r²SCAN-L run on TiNi4 [I4/m, tetragonal] finished: near-Fermi-level density of states (DOS, window half-width ≈ 0.2 eV) = 1.300 states/eV per atom
PET-OMat-S+D3(BJ) (machine-learned potential) run on cubic lithium antimonide finished: cell volume per atom = 16 Å^3/atom; vs observed: volume 17.64 Å³/atom (diffraction)
optB88-vdW run on Ti5Al [Cmmm, orthorhombic] finished: calculated band gap E_g = 0.0 eV
GFN1-xTB (tight binding) run on B5N3AsP [Amm2] finished: near-Fermi-level density of states (DOS, window half-width ≈ 0.4 eV) = 0.134 states/eV per atom, maximum phonon frequency at Γ (simulation cell) = 1382 cm^-1